[HSE06 hybrid DFT] YbFe4Ge2 [#136]: magnetic moment = 1.5 μB/atom
[OFR2] CeGa2 [#191]: magnetic moment = 0.3 μB/atom [expt.: saturation moment per atom = 0.4667 μB]
[GGA-PBEsol] NpIr2Si2 [#129], (1 0 0) surface, 4.1 Å film (remark: not the ground state): magnetic moment = 0.7 μB/atom
[rVV10] Ir2PtCo3 [P4/mmm]: magnetic moment = 0.5 μB/atom
[r2SCAN meta-GGA] MnAuCuAl [#216], (1 1 0) surface, 6.5 Å film: magnetic moment = 1.1 μB/atom
[HSE06 hybrid DFT] Ni2Si, (100) slab, about 8 Å thick, with Co for the outermost Ni: magnetic moment = 0.2 μB/atom
[vdW-DF-C09] PdNi5 [P-6m2], (11-20) surface, 3.8 Å film: magnetic moment = 0.7 μB/atom
[GAM] CoPd3 [#166]: magnetic moment = 0.8 μB/atom [expt.: CoPd3 (phase not stated): saturation moment per atom = 0.85 μB (extrapolated to 0 K and infinite field, magnetic induction)]
[GAM] MnCoPtAl [#216], (1 1 0) surface, 6.3 Å film: magnetic moment = 1.4 μB/atom
[r2SCAN meta-GGA] Sc2FeCo3, (10-10) slab, about 8 Å thick (on the ordered crystal's own axes), with Nb for the outermost Sc: magnetic moment = 0.9 μB/atom
[HSE03] Sc6MnAs2, (10-10) film, about 12 Å thick (on the ordered crystal's own axes), with La for the outermost Sc: magnetic moment = 0.1 μB/atom
[HSE06 hybrid DFT] A15 Fe [#223], (0 0 1) surface, 9.4 Å film: magnetic moment = 3.0 μB/atom
[GGA-PBEsol] RhCo3 [#221], (3 1 1) surface, 5.4 Å film: magnetic moment = 1.6 μB/atom
[HSE06 hybrid DFT] BaFeO6I [#149], (11-20) surface, 7.9 Å film (remark: not the ground state): magnetic moment = 0.4 μB/atom
[GGA-PBEsol] TaNb3Co8Ga4 [Pm-3m]: magnetic moment = 0.5 μB/atom
[HSE06 hybrid DFT] TmSeO3Cl [#62]: magnetic moment = 0.3 μB/atom
[TM] Rb2MnF5 [P4/mmm] (remark: not the ground state): magnetic moment = 0.5 μB/atom
[HSE06 hybrid DFT] Li2MgCoF6 [R3]: magnetic moment = 0.3 μB/atom
[HSE06 hybrid DFT] ZrMn3In6 [#6]: magnetic moment = 1.3 μB/atom
[HSE12s] ZrCoC [#189], (10-10) surface, 5.1 Å film: magnetic moment = 0.6 μB/atom
[GGA-PBEsol] Hf3Mn2Ir [#123], (1 1 0) surface, 8.9 Å film: magnetic moment = 0.4 μB/atom
[r2SCAN+rVV10] Cs4Cu3NiAs4 [P1]: magnetic moment = 0.1 μB/atom
[r2SCAN meta-GGA] Hf4Mn2FeCo5 [C2/m]: magnetic moment = 1.0 μB/atom
[DFT-LDA] PdNi3 [#12], (0 1 0) surface, 7.7 Å film: magnetic moment = 0.6 μB/atom
[GGA-PBEsol] FeCN2 [#194], (11-20) surface, 4.6 Å film (remark: not the ground state): magnetic moment = 0.9 μB/atom
[r2SCAN meta-GGA] CaNi2 [#194], (10-10) surface, 4.3 Å film: magnetic moment = 0.4 μB/atom
[HSEsol] Mg5VO6 [C2/m], (010) surface, 9.0 Å film (remark: doubtful): magnetic moment = 0.2 μB/atom
[r2SCAN meta-GGA] HfMoO4 [#141], (1 1 0) surface, 5.3 Å film (remark: doubtful: two programs disagree under PBEsol): magnetic moment = 0.3 μB/atom
[HLE17] Fe2Ga2S5 [#194], 2D sheet, 2 layers (remark: not the ground state): magnetic moment = 0.9 μB/atom
[GGA-PBEsol] InNiO3 [#62]: magnetic moment = 0.1 μB/atom
[GGA-PBEsol] V6WO12 [#148], (11-20) surface, 8.9 Å film: magnetic moment = 0.6 μB/atom
[GGA-PBEsol] Fe3Ni4 [#71]: magnetic moment = 1.4 μB/atom